Computed values

tetragonal Sr₂ScNbO₆ (space group P4/mmm, #123) / PBE (remark: doubtful) / average electron effective mass 0.44 m₀
trigonal B₂NP (space group P3m1, #156) / LDA / C13 57.72 GPa / C33 684.1 GPa / C44 177.4 GPa
orthorhombic Al₂B₂N₃Sb (space group Amm2, #38), at 2 GPa / LDA / DOS within ~0.2 eV of EF 0.162 states/eV per atom
sarcopside-type Ni₃P₂O₈, at 3 GPa / PBEsol / lattice constant a 5.711 Å / unit-cell edge length b 4.633 Å / c-axis lattice parameter 9.976 Å / ρ 4.607 g/cm³ / average distance from each atom to its closest neighbor 1.654 Å / min. P–1NN distance 1.531 Å; vs experiment: Ni3P2O8 (P21/c): a = 5.83, b = 4.7, c = 10.107 Å (diffraction, on the paper's own axes)